Fe4Pt3Ni (I4/mmm) was studied in LDA (VWN), where its DOS near EF (about ±0.2 eV) equals 0.706 states/eV per atom, its spin polarisation in the vicinity of the Fermi level equals -31.85 % and its maximum local spin moment equals 2.742 Bohr magnetons. Within DFT-LDA, rhombohedral Ag3Cu2NiSb2 (#160) is found to have a DOS near EF (about ±0.2 eV) of 0.236 states/eV per atom. Within r²SCAN, Ni2CoAl3 (Cmmm) (on the lattice of Ru2CoAl3) is found to have a DOS near EF (about ±0.2 eV) of 0.349 states/eV per atom, a spin polarisation in the vicinity of the Fermi level of -15.16 % and a maximum local spin moment of 1.220 Bohr magnetons. YIrIn (C2/m) (on the lattice of YCoIn) was studied in GGA-PBEsol, where its DOS near EF (about ±0.2 eV) equals 0.641 states/eV per atom. Within HSE, cubic Zr3TiO (#221) is found to have a DOS near EF (about ±0.2 eV) of 0.530 states/eV per atom. hexagonal Zr6SiAs2 (#189) was studied in r2SCAN+D3(BJ)+SOC, where its DOS near EF (about ±0.2 eV) equals 0.304 states/eV per atom. orthorhombic CrIr3Ru2 (#38) (-1.5% uniaxial strain along [010]) was studied in vdW-DF3-opt1, where its DOS near EF (about ±0.2 eV) equals 0.766 states/eV per atom. Within GGA-PBEsol, face-centered cubic Ni is found to have a DOS near EF (about ±0.2 eV) of 1.666 states/eV per atom, a mean Fermi velocity ⟨vF⟩ of 2.832 10⁵ m/s, a spin polarisation in the vicinity of the Fermi level of -80.31 %, a G_VRH of 107.5 GPa, a Hill-averaged Young's modulus of 278.4 GPa and a C11 of 315.2 GPa. Experimentally, Ni (Fm-3m) has a shear modulus of 77 GPa (annealed), a Young's modulus of 207 GPa and a C11 of 254 GPa (single crystal, mean of published measurements). Within r²SCAN, NbPt3 (Pm-3m) (+0.75% uniaxial strain along [001]) is found to have a DOS near EF (about ±0.2 eV) of 1.292 states/eV per atom, a mean Fermi velocity ⟨vF⟩ of 2.606 10⁵ m/s, a ΔE vs. the undeformed cell of 0.511 meV/atom and a uniaxial stress (tension positive) of 1.458 GPa. Within HSE, orthorhombic Fe3Co3Pt2 (#25) is found to have a DOS near EF (about ±0.2 eV) of 0.371 states/eV per atom, a spin polarisation in the vicinity of the Fermi level of -36.98 % and a maximum local spin moment of 3.348 Bohr magnetons. monoclinic Y4SnTe4 (#12) (-1.5% biaxial strain in the (100) plane) was studied in r²SCAN, where its DOS near EF (about ±0.2 eV) equals 0.084 states/eV per atom, its ΔE vs. the undeformed cell equals 3.696 meV/atom and its mean biaxial stress (tension positive) equals -1.173 GPa. tetragonal CaRhFeP2 (#119) was studied in HSE, where its DOS near EF (about ±0.2 eV) equals 0.215 states/eV per atom.